DFT results

Compound  Symmetry  Case  Theory  Remark  Volume per atom [Å³/atom]  expt.
KHO  P21  -  r2SCAN-L  -  13.5  KHO (P21/c): volume = 14.04 Å³/atom (diffraction)
RbK2InCl4  P2/m  -  DFT (r2SCAN)  -  32.7  -
Ti4RhPd  P4/mmm  -2% biaxial strain in the (001) plane  OFR2  -  15.2  -
Cs2Na2SeTe  P4mm  -  r2SCAN0  -  36.8  -
Rb2HgO2  I4/mmm  -2% equibiaxial strain in (110)  PET-OMat-S+D3(BJ) (machine-learned potential)  -  24.1  unstrained Rb2HgO2 (I4/mmm): volume = 24.20 Å³/atom (diffraction)
K2FeGeTe4  I-42m  -1% [001] uniaxial strain  r2SCAN+rVV10  -  31.5  -
silver aluminium telluride  I-42d  +0.8% equibiaxial strain in (110)  MACE-MPA-0+D3(BJ) (machine-learned potential)  -  30.4  unstrained AgAlTe2 (I-42d): volume = 29.31 Å³/atom (diffraction)
TaAg2In  P4mm  -  DFT (PBEsol)  -  17.8  -
PbGe5P6  Cm  -  rVV10  -  23.8  -
CaYIr4  F-43m  +2% equibiaxial strain in (001)  PET-OMat-S (machine-learned potential)  -  18.5  -
CaCuTeF  P4/nmm  -  DFT (r2SCAN)  -  18.8  -
Rb2PtSe2  Immm  -  DFT (PBEsol)  -  28.6  -
ScGaAl2N4  R3m  +0.75% equibiaxial strain in (0001)  SOGGA  -  11.7  -
CuAlSTe  I212121  -  vdW-DF2  -  25.1  -
lithium tetraiodoaluminate  I-4  -  DFT (r2SCAN)  -  41.4  -
BeHgZn2S4  R3m  -  r2SCAN-L  -  19.7  -
Ag2Zn  I4/mmm  -1.2% equibiaxial strain in (100)  MACE-MPA-0 (machine-learned potential)  -  16.6  -
Sc2TiN  Immm  -  DFT (r2SCAN)  -  17.0  -
HfAl2Si  I4/mmm  -  DFT (PBEsol)  -  16.1  -
FeMo3Al2  P3m1  -  DFT (PBEsol)  not the ground state  14.3  -
YAgSe2  C2/m  -  DFT (PBEsol)  -  24.8  -
TiNb3C2P2  P3m1  -  MACE-MPA-0 (machine-learned potential)  -  13.4  -
HfTi2SiO8  Cmm2  at 4.5 gigapascals  r2SCAN+D3(BJ)-ATM  -  10.0  -
Ti2NiAu  P4mm  -2.4% equibiaxial strain in (100)  DFT (LDA)  -  14.0  -
tungsten semicarbide  Pnnm  -  DFT (r2SCAN)  -  12.4  -
K2AgSbO4  I-4  +2% equibiaxial strain in (001)  hybrid DFT (HSE06)  -  18.9  -
low-pressure magnesium boron nitride  -  at 12 gigapascals  DFT (r2SCAN)  -  11.3  Mg3BN3 (P63/mmc) at ambient pressure: volume = 12.46 Å³/atom (diffraction)
Ba3TiSn2O9  P-3m1  -  PET-MAD-S 1.6 (machine-learned potential)  -  13.7  -
Pd4Cu  I4/mmm  -  DFT (r2SCAN)  -  14.3  -
HfRuI6  P-31m  -  r2SCAN+D3(BJ)  -  36.2  -
TaW3Si8  Pmmm  -  MS-PBEl  -  13.7  -
Y3LuCo4  Cm  -  DFT (r2SCAN)  -  19.7  -